When orthorhombic Ca2Pt2Al (Immm) (ε = +1.5% along [001], all other strain components zero) is calculated with r2SCAN, the theoretical VBM–CBM gap is 0.00 eV.
We ran LDA on NaCaIrH6 (P4/nmm) (+1.6% biaxial strain in the (001) plane) and found that its theoretical VBM–CBM gap is 3.22 eV.
When monoclinic C10H24As2O4 (C2/m) is calculated with RS-DDH, the theoretical VBM–CBM gap is 6.30 eV.
When tetragonal MgHf2Ni9 (P4/mmm) ((001)-plane biaxial strain: +0.8%) is calculated with PBEsol+DMFT, the theoretical VBM–CBM gap is 0.00 eV.
We ran HSE06 on MgGa2Se4 (P-42m) (on the lattice of MgIn2Se4) and found that its theoretical VBM–CBM gap is 1.72 eV. When unstrained MgGa2Se4 (defect chalcopyrite-like, tetragonal, I-4) is measured, the band gap is 2.96 eV (powder, 300 K, UV-Vis-NIR diffuse reflectance).
When triclinic C2H6N10S2 (P-1) is calculated with HSE06+D3, the theoretical VBM–CBM gap is 3.44 eV.
We ran HSE06 on BaRh3Sn2 (P6/mmm) and found that its theoretical VBM–CBM gap is 0.00 eV.
When rhombohedral Mg4ZnTe5 (R-3m) is calculated with OFR2, the theoretical VBM–CBM gap is 0.00 eV.
When SiBi4Te7 (P-3m1) is calculated with LC-ωPBE, the theoretical VBM–CBM gap is 4.64 eV.
When Sr2Ag2ZrSe4S (Cm) is calculated with r2SCAN, the theoretical VBM–CBM gap is 0.41 eV.
We ran revM06 on orthorhombic AgLiIn2Te4 (Fmm2) and found that its theoretical VBM–CBM gap is 2.74 eV.
We ran r2SCAN on tetragonal FeCo5Li2 (I4/mmm) (ε = -2.4% along [100], all other strain components zero) and found that its theoretical VBM–CBM gap is 0.00 eV.